Simulation summary

Within AM05, FeRh2In (P4/mmm) (-3% uniaxial strain along [100]) is found to have a magnetic moment of 1.1 μB/atom.
Zr3Ti3CoSe2 (zirconium titanium cobalt selenide) (#189) was studied in SevenNet-0 (machine-learned potential) (remark: without LO-TO splitting), where its ω_max(Γ) equals 245 1/cm.
Cd2Cs2F4BrCl (#107) was studied in SevenNet-0 (machine-learned potential), where its bulk modulus B0 equals 25 GPa.
Within OFR2, TaMo2C (tantalum molybdenum carbide) (#194) (remark: doubtful: it includes the strain energy of another functional's geometry) is found to have a formation energy from the elements of -0.1 eV/atom.
NbMo3 intermetallic (#225) was studied in WC, where its mean atomic volume equals 16 Å3/atom.
Within DFT-PBEsol, In3AlSb4 (P-43m) (remark: without LO-TO splitting) is found to have an ω_max(Γ) of 290 1/cm.
ZnSr3Ge3Si2 (#189) was studied in revTPSS, where its formation energy from the elements equals -0.4 eV/atom.
Within rVV10, Ti3TeSe5 (P31m) is found to have a mean atomic volume of 24 Å3/atom.
Within optB88-vdW, In3AlAs4 (indium aluminum arsenide) (#160) is found to have a mean atomic volume of 28 Å3/atom.
Si3GeO8 (#148) was studied in DFT-PBEsol, where its min. optical phonon freq. at Γ (imag. as negative) equals 161.5 1/cm and its lattice contribution to the thermal conductivity normal to the c axis at room temperature equals 13.78 W/m-K.
SrSnTe2 (strontium tin telluride) (#8) was studied in DFT-PBEsol (remark: doubtful), where its orientationally averaged electronic relative permittivity εr,∞ equals 20.61 and its long-wavelength index of refraction (isotropic average) equals 4.540.
Within DFT-r2SCAN, ZrTaC2 (zirconium tantalum carbide) (#99) is found to have a near-Fermi-level density of states (DOS, window half-width ≈ 0.4 eV) of 0.256 states/eV per atom.
Within mBEEF, ZnRhF6 (zinc rhodium fluoride) (#148) is found to have a magnetic moment of 0.1 μB/atom.
Within rev-vdW-DF2, germanium monophosphide (#166) is found to have a mean atomic volume of 22 Å3/atom. Experiment gives GeP (C2/m) a volume of 20.75 Å³/atom (90 K, diffraction).
NiCuAs (nickel copper arsenide) (#216) was studied in r2SCAN+rVV10, where its formation energy from the elements equals -0.1 eV/atom.
Within optB86b-vdW, Ga5As4Sb (#160) (remark: doubtful: it includes the strain energy of another functional's geometry) is found to have a formation energy from the elements of -0.3 eV/atom.
hafnium(IV) silicate (#141) ((001)-plane biaxial strain: +3%, cell clamped out of plane) was studied in DFT-HSE06, where its theoretical energy gap equals 6.8 eV. When unstrained HfSiO4 (amorphous) is measured, the band gap is 6.0 eV.
ZnAl2HfN4 (I-42m) was studied in DFT-PBEsol (remark: doubtful), where its hole conductivity effective mass (directional harmonic mean) equals 2.097 mₑ.
Pd3PtGe4 (palladium platinum germanide) (#6) was studied in DFT (LDA), where its near-Fermi-level density of states (DOS, window half-width ≈ 0.2 eV) equals 0.270 states/eV per atom.
Within DFT-r2SCAN, VRuCoSi3 (vanadium ruthenium cobalt silicide) (#160) (under biaxial strain of +2% in the (0001) plane) is found to have a min. optical phonon freq. at Γ (imag. as negative) of 137.5 1/cm.
Al2GaBP4 (#156) was studied in GFN1-xTB (tight binding), where its mean atomic volume equals 19 Å3/atom.
CaRhSi3 (calcium rhodium silicide) (#107) (lattice fixed to that of CaRhGe3) was studied in DFT-HSE06, where its near-Fermi-level density of states (DOS, window half-width ≈ 0.2 eV) equals 0.317 states/eV per atom.
Al2InBAs4 (#156) was studied in MACE-MPA-0 (machine-learned potential), where its bulk modulus B0 equals 70 GPa.
Within DFT-PBEsol, MgZn2O3 (magnesium zinc oxide) (#156) (P = 10 GPa) is found to have a min. optical phonon freq. at Γ (imag. as negative) of 69.20 1/cm, an average κL at room temperature of 30.95 W/m-K, a lattice contribution to the thermal conductivity normal to the c axis at room temperature of 33.71 W/m-K, a lattice thermal conductivity in the c direction at room temperature of 25.43 W/m-K and a κl,avg (300 K, no isotope scattering) of 33.32 W/m-K.